Calculated properties

ordered Ge₀.₉Si₀.₁ (I4̄, #82), substitutional tin on the silicon site, 1 of 4 replaced by GGA-PBEsol -> energy of substitution 0.2 eV
Sc₃ZnAl₃Si₂ (scandium zinc aluminum silicide) (P6̄2m, #189) by GGA-PBEsol -> DOS near E_F (about ±0.4 eV) 0.486 states/eV per atom
PbSb2O6-type MnSb₂O₆ by GGA-PBEsol -> mean atomic volume 12 Å^3/atom [lab value: volume 12.16 Å³/atom (298 K, diffraction)]
Cd4Sn5GeO16 (P-1), neutral O vacancy (site 8 of 8), 26-atom cell, from the pure elements by WC (remark: doubtful: it includes the strain energy of another functional's geometry) -> E_form 2.6 eV